TPSS gives the neutral Bᵢ defect in ZrSi2-type HfGe₂ (Hf-rich environment, 30 atoms per supercell) (remark: doubtful: it includes the strain energy of another functional's geometry) an energy of formation of 2.7 eV.
GGA-PBE gives the P_S defect in B1 PbS (1/16 substitution) a substitution energy of 1.8 eV.
GGA-PBE gives the neutral V_Ti defect in TiO₂ in C222₁ (O-rich environment, 36 atoms per supercell) an energy of formation of 5.6 eV.
Measurements on Sn0.5Pb0.5S (alloy, orthorhombic layered (SnS type), Pnma) find a work function of 4.2 eV (film, (100) face, UPS). HSEsol predicts that PbSnS₂(11-20) in R-3m (slab thickness = 6.3 Å) has a vacuum work function of 4.2 eV.
PET-MAD-S 1.6 (machine-learned potential) predicts that the (100) surface of BaRhAgAs2 in I-4m2 (8.9 Å film) has a surface energy γ of 0.6 J/m^2.
Experimentally, Ba3In2O6 (I4/mmm) has a = 4.192, c = 21.689 Å (diffraction). GGA-PBEsol predicts that Ba₃In₂O₆ in I4/mmm has an a of 4.188 Å and a c lattice constant of 21.42 Å.
r²SCAN+rVV10 gives As substituting for Te (site 2 of 5) in SnGeSb2Te5 in Cm (1 in 20) (remark: doubtful: it includes the strain energy of another functional's geometry) a substitution energy of 0.9 eV.
LAK gives a 2D sheet of alpha-SnSe (layer count 2) (remark: doubtful) a hole effective mass (harmonic mean over directions) of 0.241 m₀.